BaNdCuO2(BO3) (space group P4bm) was studied in DFT-r2SCAN (remark: 4f levels left out), where its E above hull equals 0.0 meV per atom, its ρ_calc equals 6.34 g/cm^3 and its net magnetisation without the 4f contribution equals 0.00 μB per formula unit.
Within DFT-r2SCAN, ZnInGaSe2S2 (space group C2) is found to have a first moment of the normalized zinc partial phonon density of states of 143 cm^-1, a first moment of the normalized indium partial phonon density of states of 126 cm^-1, a first moment of the normalized gallium partial phonon density of states of 181 cm^-1, a first moment of the normalized selenium partial phonon density of states of 153 cm^-1 and a first moment of the normalized sulfur partial phonon density of states of 254 cm^-1.
YAl2N3 (yttrium aluminum nitride) (space group Cmc21) (absolute temperature 300 K) was studied in DFT-r2SCAN, where its lattice thermal conductivity κL of an individual 100 nm crystallite along the a axis equals 7.3 W/(m K), its κL along b in a single 100 nm grain equals 7.6 W/(m K) and its single-grain lattice thermal conductivity κl (c axis, 100 nm grain) equals 12 W/(m K).
Ba2Mg2P3 (barium magnesium phosphide) (space group C2/m) was studied in r2SCAN+rVV10, where its average volume per atom equals 26 Å^3/atom.
ScRhSb (scandium rhodium antimonide) (space group F-43m) was studied in DFT-r2SCAN, where its resistivity ρ at 300 K equals 30 μΩ·cm.
WTe2 (tungsten telluride) (space group R3m) was studied in r2SCAN+rVV10, where its specific heat at constant volume at 298 K equals 0.163 kJ/(kg K).
Conduction-band electrons in GaF3 (gallium fluoride) (space group R-3c) was studied in r2SCAN + spin-orbit coupling, where its thermoelectric power at 600 K and a carrier density of 1e+18 cm⁻³ equals -496 μV K⁻¹, its thermoelectric power at 600 K and a carrier density of 1e+19 cm⁻³ equals -301 μV K⁻¹ and its thermoelectric power at 600 K and a carrier density of 1e+20 cm⁻³ equals -126 μV K⁻¹.
C6H6CuN5 (space group Pmmn) was studied in r2SCAN and r2SCAN+rVV10, where its ε∞ equals 2.83, its ionic dielectric constant ε_ion equals 0.99, its n equals 1.68, its birefringence δ equals 0.173, its below-gap reflectance equals 0.065 and its high-frequency polarizability α∞ equals 18.7 Å³ per formula unit.
Within HSE06 + spin-orbit coupling, hole carriers in delafossite YCuO2 (space group R-3m) is found to have a thermoelectric power at 900 K and a carrier density of 1e+18 cm⁻³ of 866 μV K⁻¹, a thermoelectric power at 900 K and a carrier density of 1e+19 cm⁻³ of 668 μV K⁻¹, a thermoelectric power at 900 K and a carrier density of 1e+20 cm⁻³ of 470 μV K⁻¹ and a thermoelectric power at 900 K and a carrier density of 1e+21 cm⁻³ of 272 μV K⁻¹.
Ba3Si2P4 (space group C2/c) (absolute temperature 600 K) was studied in r2SCAN+rVV10, where its median heat-carrier MFP equals 9.6 nm, its median velocity of the phonons responsible for heat conduction equals 2.0 km/s and its median lifetime of heat-carrying phonons equals 4.0 ps.
Within r2SCAN+rVV10, CsAgCl2 (space group Cmcm) is found to have an ω_max of 224 cm^-1, a highest LO phonon frequency at Γ of 224 cm^-1, an average phonon wavenumber of 102 cm^-1, a Debye temperature from the mean phonon frequency of 195 K, a largest gap in the phonon spectrum of 0 cm^-1 and a vibrational energy at 0 K of 18.9 meV per atom.
Within DFT-r2SCAN, chalcopyrite CdSiSb2 is found to have a Si rms vibrational amplitude per axis at 0 K of 5.1 pm, a Si rms vibrational amplitude per axis at room temperature of 10.6 pm, a Cd rms vibrational amplitude per axis at 0 K of 4.7 pm, a Cd rms vibrational amplitude per axis at room temperature of 14.0 pm, a Sb rms vibrational amplitude per axis at 0 K of 4.0 pm and a Sb rms vibrational amplitude per axis at room temperature of 11.2 pm.
Sr2CaIrO6 (strontium calcium iridium oxide) (space group P21/c) (absolute temperature 300 K) was studied in DFT-r2SCAN, where its a-axis lattice thermal conductivity equals 3.0 W/(m K), its lattice thermal conductivity along the b axis equals 2.8 W/(m K) and its κ_lat (c axis) equals 3.2 W/(m K).
Lu2NiMnO6 (lutetium nickel manganese oxide) (space group P21/c) (absolute temperature 600 K) was studied in r2SCAN+U, where its phonon frequency at 50% of cumulative κ_lat (grain size 100 nm) equals 70 cm^-1 and its phonon frequency at 90% of cumulative κ_lat (grain size 100 nm) equals 279 cm^-1.
Within DFT-r2SCAN, LiBa2Fe2N3 (lithium barium iron nitride) (space group C2/c) (absolute temperature 300 K) is found to have a frequency at 50% cumulative lattice thermal conductivity of 49 cm^-1 and a frequency at 90% cumulative lattice thermal conductivity of 138 cm^-1.
BaTi(PO4)2 (space group C2/m) was studied in DFT-HSE06, where its ε∞ equals 3.11, its n equals 1.76, its birefringence δ equals 0.058, its below-gap reflectance equals 0.077 and its high-frequency polarizability α∞ equals 16.4 Å³ per formula unit.
FeInTeO6 (space group P42nm) was studied in r2SCAN+U, where its rms displacement of Fe along c at 298 K equals 0.057 Å, its square root of the mean-square displacement (MSD) of Fe along an axis normal to c at 298 K equals 0.068 Å, its rms displacement of In along c at 298 K equals 0.054 Å, its square root of the mean-square displacement (MSD) of In along an axis normal to c at 298 K equals 0.067 Å, its rms displacement of Te along c at 298 K equals 0.047 Å and its square root of the mean-square displacement (MSD) of Te along an axis normal to c at 298 K equals 0.052 Å.
Within DFT-r2SCAN, NaBS2 (space group R-3c) is found to have a first moment of the normalized sodium partial phonon density of states of 115 cm^-1, a first moment of the normalized boron partial phonon density of states of 646 cm^-1 and a first moment of the normalized sulfur partial phonon density of states of 249 cm^-1.
Holes in AgPN2 (space group I-42d) was studied in r2SCAN + spin-orbit coupling, where its thermoelectric power at 600 K and a carrier density of 1e+18 cm⁻³ equals 761 μV K⁻¹, its thermoelectric power at 600 K and a carrier density of 1e+19 cm⁻³ equals 563 μV K⁻¹, its thermoelectric power at 600 K and a carrier density of 1e+20 cm⁻³ equals 368 μV K⁻¹ and its thermoelectric power at 600 K and a carrier density of 1e+21 cm⁻³ equals 198 μV K⁻¹.
Within r2SCAN+U, spinel CoCr2O4 is found to have a pressure coefficient of the highest-frequency mode of 4.4 cm-1/GPa, a γi of the highest-frequency mode of 1.28, a lowest mode gamma of vibrations at 50 cm-1 or higher of -0.31 and a K0 of 199 GPa. In the lab, it shows a bulk modulus of 209 GPa (powder, synchrotron XRD in diamond anvil cell).
Ag2InGaSe4 (silver indium gallium selenide) (space group I-4) was studied in r2SCAN+rVV10, where its rms displacement of Se along c at 298 K equals 0.151 Å and its square root of the mean-square displacement (MSD) of Se along an axis normal to c at 298 K equals 0.134 Å.
Within DFT-r2SCAN, Sr2RhO4 (space group I41/acd) is found to have a phonon free energy at 50 K of 52 meV per atom, a phonon free energy at 100 K of 50 meV per atom, a phonon free energy at 200 K of 37 meV per atom, a phonon free energy at 298 K of 16 meV per atom, a phonon free energy at 600 K of -87 meV per atom and a phonon free energy at 1000 K of -281 meV per atom.
Within r2SCAN and HSE06, Tb3ReO7 (space group Amm2) is found to have an elastic constant C44 of 83.5 GPa, an elastic constant C55 of 61.2 GPa and an elastic constant C66 of 93.0 GPa.
Within DFT-r2SCAN, double perovskite Ba2ScTaO6 (space group Fm-3m) is found to have a static dielectric constant κ of 38.
Within r2SCAN+U+rVV10, Mn(SO4)2 (space group C2/m) is found to have a net magnetization of 0.0 μ_B/atom.
Lu2Cu(SO4)2(TeO3)2 (space group P-1) (absolute temperature 300 K) was studied in DFT-r2SCAN, where its median vg (heat carriers, lowest-κ direction) equals 1.3 km/s and its median relaxation time of heat-carrying phonons along the lowest-κ direction equals 9.9 ps.
InBF4 (space group Pmn21) was studied in DFT-r2SCAN (remark: has imaginary modes), where its ε∞ equals 2.36, its n equals 1.54, its birefringence δ equals 0.012, its below-gap reflectance equals 0.045, its high-frequency polarizability α∞ equals 7.57 Å³ per formula unit and its highest infrared-active longitudinal optical mode frequency equals 1123 cm^-1.
Ruddlesden-Popper Sr2TiO4 (space group I4/mmm) was studied in DFT-r2SCAN, where its one-dimensional r.m.s. amplitude of vibration of strontium atoms at 298 K equals 0.079 Å, its one-dimensional r.m.s. amplitude of vibration of titanium atoms at 298 K equals 0.063 Å and its one-dimensional r.m.s. amplitude of vibration of oxygen atoms at 298 K equals 0.087 Å.
Within DFT-r2SCAN, Mg2CdO3 (magnesium cadmium oxide) (space group P-3m1) (absolute temperature 300 K) is found to have a phonon frequency at 50% of cumulative κ_lat (grain size 100 nm) of 156 cm^-1 and a phonon frequency at 90% of cumulative κ_lat (grain size 100 nm) of 354 cm^-1.
LiCdPO4 (space group Pna21) was studied in DFT-r2SCAN, where its largest linear electro-optic coefficient equals 1.31 pm/V, its max. electro-optic FOM (n³r) equals 6.22 pm/V and its max. EO figure of merit n³r/εr (εr parallel to the field) equals 0.55 pm/V.
BiCuOSe (space group P4/nmm) was studied in DFT-r2SCAN, where its average electronic contribution to the dielectric constant equals 12.93.
Ba2MgAsP (space group Cmc21) (at 300 K) was studied in r2SCAN+rVV10, where its a-axis lattice thermal conductivity equals 3.5 W/(m K), its lattice thermal conductivity along the b axis equals 1.7 W/(m K) and its κ_lat (c axis) equals 2.2 W/(m K).